First-principles data

compound; space group; system; method; result; experiment
Ga2In2BAs5; Cm; under uniaxial strain of -2% in the [100] direction; HSE06; "calculated smallest direct gap 1.027 eV; energy relative to the unstrained cell 4.040 meV/atom; uniaxial stress, positive in tension -2.724 GPa"; -
SnTl2SeTe; P21/m; lattice parameters set to K2SnSeTe values; optB88-vdW; calculated smallest direct gap 0.611 eV; -
α-Zn3P2; P42/nmc; at 20 GPa; r2SCAN+rVV10; calculated smallest direct gap 0.486 eV; Zn3P2 (tetragonal, P42/nmc) at ambient pressure: band gap 1.5 eV (direct)
AgCuAl2S4; I-42m; +1.5% biaxial strain in the (001) plane, other dimensions held; SCAN; calculated smallest direct gap 1.638 eV; -
In2STe2; Imm2; -; DD-r2SCANH; calculated smallest direct gap 2.035 eV; -
Zn3Mg4O7; R-3m; 2 GPa; PBEsol; calculated smallest direct gap 2.414 eV; -
NiRbO6I; P312; -; HSE06; calculated smallest direct gap 3.235 eV; -
CuNbO3; P21/c; +2% biaxial strain in the (001) plane; HSE12s; "calculated smallest direct gap 2.271 eV; median energy of the optical transitions 6.347 eV"; unstrained CuNbO3 (C2/m): smallest direct gap 2.09 eV (powder, diffuse reflectance)
HCl; Pnma; at 1.5 GPa; HSEsol; "calculated smallest direct gap 7.220 eV; hole mass (harmonic mean over directions) 1.345 m_e"; -
SrPtO3; P6322; on the lattice of CaPtO3; TASK; calculated smallest direct gap 3.043 eV; -
MoWTe4; Amm2; -; DD-RSH-CAM; calculated smallest direct gap 1.433 eV; -
CH3SiNO; Pnma; (001) plane strained biaxially by +2%, remaining dimensions unchanged; RS-DDH; calculated smallest direct gap 9.428 eV; -
Al6P4SbAs; C222; -; B3LYP; calculated smallest direct gap 2.423 eV; -
Li2SnF6 (lithium hexafluorostannate); P321; biaxial ε_∥ = +1%, (10-10) plane; evGW0@r2SCAN; calculated smallest direct gap 10.72 eV; -
Bi4Pt4Ti3; I-42m; biaxial ε_∥ = -1%, (100) plane; evGW0@r2SCAN; calculated smallest direct gap 1.092 eV; -
BiYRbH; R3m; lattice parameters set to RbInBiH values; HSE12s; calculated smallest direct gap 2.037 eV; -